{"formula": "magnesium sulphate (MgSO4)", "sg": "I-4, No. 82", "expt.": "MgSO4 (Pnma): volume 11.35 Å³/atom (diffraction)", "xc": "hybrid DFT (HSE06)", "volume per atom [Å^3/atom]": 18}
{"formula": "CoF8Mn", "sg": "Imm2, No. 44", "xc": "r²SCAN+U", "mass per unit volume [g/cm³]": 3.96}
{"formula": "potassium lutetium sulfide (KLuS2)", "sg": "R-3m, No. 166", "xc": "r²SCAN+rVV10", "magnetization M [μB per atom]": 0.0}
{"formula": "KCuF3", "sg": "Pm-3m", "expt.": "KCuF3 (tetragonal D4h^18, I4/mcm): ordered moment 0.54 μB (for Cu, 4.2 K)", "xc": "DFT (r2SCAN)", "maximum atomic magnetic moment μ_max [μ_B]": 0.77, "saturation magnetisation μ_0M_s [T]": 0.18, "energy change from FM to the most stable non-FM ordering [meV per magnetic atom]": 21}